DFT results

crystal & symmetry & system & functional & remark & result & observed \\
\hline
HfZrSc2Ga4Sb4 & I4mm & - & r²SCAN-L & - & density of states within about 0.4 eV of the Fermi level 0.537 states/eV per atom; energy of mixing from HfSc3Ga4Sb4 and HfZr3Ga4Sb4 in the I4mm structure 18.05 meV/atom & - \\
Hf₂ZrSe₄Te₂ & P3m1, No. 156 & at 2 GPa & rev-vdW-DF2 & - & density of states within about 0.2 eV of the Fermi level 0.248 states/eV per atom & - \\
Cd₃Pt₄Zn & I4/mmm, No. 139 & - & DFT-PBEsol & - & density of states within about 0.2 eV of the Fermi level 0.253 states/eV per atom & - \\
CdMg3S2Te2 & Pm & - & DFT-r2SCAN & - & lattice constant a 7.465 Å; lattice constant b 4.314 Å; lattice constant c 7.491 Å; density 3.682 g/cm³; mean distance to the nearest neighbour 2.546 Å; β of the conventional cell 109.4 ° & - \\
GaIn4As5 & Cm & - & AM05 & doubtful: it includes the strain energy of another functional's geometry & formation energy -0.23 eV/atom & - \\
Cd₃ZnSTe₃ & P3m1, No. 156 & - & DFT-PBEsol & - & theoretical band gap 0.26 eV & - \\
Cs₂GeCl₅I & I4mm, No. 107 & +1.5% biaxial strain in the (110) plane & r²SCAN+D3(BJ) & without LO-TO splitting & highest zone-center phonon 298 cm-1 & - \\
MgGa4O7 & C2/c & - & DFT-HSE06 & - & theoretical smallest direct gap 4.510 eV & - \\
MoNi₃ & Pm3̄n, No. 223 & - & DFT-HSE06 & without LO-TO splitting & highest zone-center phonon 408 cm-1 & - \\
rock-salt TiC & Fm-3m & +1% uniaxial strain along [110] & DFT (LDA) & - & lowest optical phonon at the zone centre (negative if imaginary) 536.2 cm⁻¹ & - \\
BaSrPt & I4mm & on the lattice of BaSrCu & HISS & doubtful & mean Fermi velocity 3.300 10⁵ m/s & - \\
Sn₂MoSiO₆ & R3, No. 146 & - & r²SCAN+rVV10 & doubtful: two programs disagree under rVV10 & largest spin moment on one atom 1.266 μB & - \\
Sr₄SSe₃ & P4/mmm, No. 123 & - & DFT-PBEsol & - & static dielectric constant 11.8 & - \\
In5GaAl2O12 & P1 & +1% biaxial strain in the (100) plane & DFT-HSE06 & - & theoretical band gap 3.36 eV & - \\
Ti₂Ge₅C₇ & R3m, No. 160 & - & DFT-HSE06 & - & theoretical smallest direct gap 2.281 eV & - \\
B2 NiMn & - & - & BLYP & - & volume 13.0 Å³/atom & volume = 13.23 Å³/atom (diffraction) \\